At the SevenNet-l3i5 (machine-learned potential) level, Ru6CoAu (Pm-3) shows an average volume per atom of 14.3 Å^3/atom.
According to r²SCAN, Cr3IrN (Pm-3m) (remark: doubtful) has an average volume per atom of 11.6 Å^3/atom.
At the r²SCAN level, KNaCdSnS4 (I-4) shows an average volume per atom of 26.7 Å^3/atom.
According to SCAN+rVV10, Hg8SeTe7 (Pmm2) has an average volume per atom of 33.2 Å^3/atom.
At the CHGNet 0.3.0 (machine-learned potential) level, Pb3SeTe2 (Pmmn) shows an average volume per atom of 33.8 Å^3/atom.
According to MACE-MPA-0 (machine-learned potential), PtCu3Al4 (Im-3m) has an average volume per atom of 13.6 Å^3/atom.
At the PBEsol level, ordered Mg0.25Cd0.75Se0.25Te0.75 (R3m) shows an average volume per atom of 32.2 Å^3/atom.
According to MACE-MPA-0 (machine-learned potential), Cr2Pd2AgAu3 (Fmmm) has an average volume per atom of 16.7 Å^3/atom.
At the PBEsol level, ZrPt5Co2 (I4/mmm) (spins alternating (110) planes) shows an average volume per atom of 14.5 Å^3/atom.
According to PET-MAD-S 1.6 (machine-learned potential), ordered Zr0.25Ti0.75Si0.75Ge0.25 (Pm) has an average volume per atom of 15.9 Å^3/atom.
According to r²SCAN+D3(BJ), C2N2S3 (Pnma) has an average volume per atom of 18.8 Å^3/atom. Experiment gives C2N2S3 (Pnma) a volume of 20.20 Å³/atom (diffraction).
According to HSE06, Hf6AlGaP (P-6) has an average volume per atom of 19.4 Å^3/atom.
At the SevenNet-l3i5 (machine-learned potential) level, In3GaAl2As6 (Cm) shows an average volume per atom of 26.6 Å^3/atom.
According to PET-MAD-S 1.6 (machine-learned potential), In3GaBSb5 (R3m) has an average volume per atom of 30.3 Å^3/atom.
According to HSE06, Rb2SnH5F (I4mm) has an average volume per atom of 18.0 Å^3/atom.
According to r²SCAN, Cd2Be3Se5 (I-4m2) has an average volume per atom of 21.4 Å^3/atom.
At the HSE06 level, CaIrO3-type aluminum(III) oxide (Cmcm) (at p = 6 GPa) shows an average volume per atom of 7.9 Å^3/atom. Experiment gives Al2O3 (R-3c) at ambient pressure a volume of 8.47 Å³/atom (300 K, diffraction).
At the PBEsol level, CaMn2O5 (Pmmn) shows an average volume per atom of 10.3 Å^3/atom.
According to r²SCAN, SnCd3Se4 (I4/mmm) (under biaxial strain of -2% in the (001) plane) has an average volume per atom of 23.4 Å^3/atom.
At the BEEF-vdW level, IrCu4Ag (P3m1) (uniaxial [11-20] strain of +1%) shows an average volume per atom of 13.9 Å^3/atom.
According to r²SCAN, cubic perovskite strontium ferrate(IV) has an average volume per atom of 11.3 Å^3/atom.
At the PBEsol level, NaSrRhF6 (P312) (under biaxial strain of +0.8% in the (0001) plane) shows an average volume per atom of 15.1 Å^3/atom.
According to HSE06, TlMgBiI6 (P312) has an average volume per atom of 44.7 Å^3/atom.
According to MACE-MPA-0 (machine-learned potential), OsGe (P213) has an average volume per atom of 15.0 Å^3/atom.